{"compound": "Sc₂InGaO₆", "space_group": "P3̄m1, No. 164", "system": "at 6 GPa", "method": "DD-r²SCANH", "calculated band gap Eg [eV]": 4.99}
{"compound": "W₃Pd", "space_group": "Pm3̄n, No. 223", "method": "HSE12s+SOC", "calculated band gap Eg [eV]": 0.00}
{"compound": "AgO", "space_group": "P42/mmc", "method": "vdW-DF", "calculated band gap Eg [eV]": 0.00, "experiment": "AgO (P21/c): band gap 1.1 eV (upper end of a quoted experimental range)"}
{"compound": "wurtzite indium arsenide", "space_group": "P6₃mc, No. 186", "system": "uniaxial [0001] strain of +1.6%", "method": "SCAN0", "calculated band gap Eg [eV]": 1.19, "experiment": "InAs (wurtzite, P63mc): band gap 0.48 eV (nanostructure, 10 K, polarized photocurrent spectroscopy)"}
{"compound": "ordered Ga₀.₂Al₀.₈P", "space_group": "I4̄m2, No. 119", "method": "HSE", "calculated band gap Eg [eV]": 2.26}
{"compound": "lithium hydride", "space_group": "R3m, No. 160", "system": "(0001)-plane biaxial strain: -4.5%, cell clamped out of plane", "method": "TPSSh", "calculated band gap Eg [eV]": 4.32}
{"compound": "Y₂TiInN", "space_group": "P4/mmm, No. 123", "method": "HSE", "calculated band gap Eg [eV]": 0.00}
{"compound": "CdInPSe", "space_group": "R3m", "method": "HSE", "calculated band gap Eg [eV]": 1.34}
{"compound": "BaCu₂Si", "space_group": "Pmmn, No. 59", "system": "in the BaNi₂Si lattice", "method": "HSE", "calculated band gap Eg [eV]": 0.00}
{"compound": "CuGa₂AsS₂", "space_group": "I4̄m2, No. 119", "system": "uniaxially strained by +2% along [100], zero transverse strain", "method": "TM", "remark": "doubtful: the gap is so narrow that the bands may be crossed or inverted", "calculated band gap Eg [eV]": 0.04}
{"compound": "SnGe3C2", "space_group": "Cm", "method": "GGA-PBEsol", "calculated band gap Eg [eV]": 0.00}
{"compound": "In2Ga4TeS3Se2", "space_group": "Cm", "method": "HSE06+D3(BJ)", "calculated band gap Eg [eV]": 1.99}
{"compound": "Rb₂SBr₄", "space_group": "I4/mmm, No. 139", "method": "DD-PBE0", "calculated band gap Eg [eV]": 4.44}
{"compound": "Zr₃Pd", "space_group": "Pm3̄n, No. 223", "method": "HSE", "calculated band gap Eg [eV]": 0.00}
{"compound": "Na₂YBiO₄", "space_group": "P2/m, No. 10", "method": "HSE", "calculated band gap Eg [eV]": 3.11}
{"compound": "Cs2Bi2O5", "space_group": "P1", "system": "-0.75% uniaxial strain along [100]", "method": "GW (G0W0@PBEsol)", "calculated band gap Eg [eV]": 2.71}